Simulation summary

Calculations on Ti3Co4Cu (space group #166) with HSE06 yield a cell volume per atom of 12.1 Å^3/atom. With rVV10, we obtain for CS2 (carbon disulfide) (space group #64) (P = 3 GPa) a cell volume per atom of 20.5 Å^3/atom. Calculations on 2H β-gallium selenide (uniaxial [11-20] strain of -2%) with HSE06+D3 yield a cell volume per atom of 24.8 Å^3/atom. In the lab, unstrained GaSe (P63/mmc) shows a volume of 24.13 Å³/atom (diffraction). Calculations on Sc3P2Bi (space group P63/mmc) with r²SCAN yield a cell volume per atom of 21.2 Å^3/atom. With PET-MAD-S 1.6 (machine-learned potential), we obtain for Ta5Bi (space group #65) a cell volume per atom of 18.8 Å^3/atom. With HSE03, we obtain for W3Au (space group Pm-3n) a cell volume per atom of 15.9 Å^3/atom. With r²SCAN, we obtain for Sc2Ni2Ge3 (space group Cmcm) (-1% biaxial strain in the (001) plane) a cell volume per atom of 15.5 Å^3/atom. Calculations on CH4N2S (thiourea) (space group #14) (P = 2 GPa) with PET-MAD-S 1.6+D3(BJ) (machine-learned potential) yield a cell volume per atom of 10.3 Å^3/atom. Experiment gives CH4N2S (P21/c) at ambient pressure a volume of 11.88 Å³/atom (diffraction).